cubic Mg₃CdTe₄ (magnesium cadmium telluride) (space group P-43m, No. 215) was studied in r2SCANh, where its calculated E_gap equals 2.9 eV. Measurements on Mg3CdTe4 (alloy, F-43m) find a band gap of 2.8 eV (film). Sr2MgN2 (space group I4/mmm) was studied in HSE, where its calculated E_gap equals 0.3 eV. Within HSE, Lu16V15SbO64 (space group I-4m2) is found to have a calculated E_gap of 4.6 eV. elpasolite Cs₂NaScBr₆ (space group Fm-3m, No. 225) was studied in r2SCAN+rVV10, where its calculated E_gap equals 3.5 eV. Cd₂Ir₂O₇ pyrochlore was studied in r2SCAN+rVV10, where its calculated E_gap equals 0.0 eV. Within HSE, trigonal MgZn₄Se₅ (magnesium zinc selenide) (space group P3m1, No. 156) is found to have a calculated E_gap of 2.6 eV. Within HSE, pyrochlore Bi₂Pt₂O₇ is found to have a calculated E_gap of 2.1 eV. monoclinic Nd₂GeS (space group C2/c, No. 15) was studied in r²SCAN (remark: 4f levels left out), where its calculated E_gap equals 0.0 eV. Within r²SCAN, Cs3Mo2N5 (space group I41) is found to have a calculated E_gap of 1.9 eV. tetragonal Ba₂CuScO₄ (barium copper scandium oxide) (space group P4/mmm, No. 123) was studied in r²SCAN, where its calculated E_gap equals 2.4 eV. triclinic AsSe₂S (space group P1, No. 1) was studied in HSE, where its calculated E_gap equals 0.9 eV. Within HSE, 2H-WS₂ (space group P6₃/mmc, No. 194) is found to have a calculated E_gap of 1.6 eV. When it is measured, the band gap is 1.4 eV (indirect, bulk).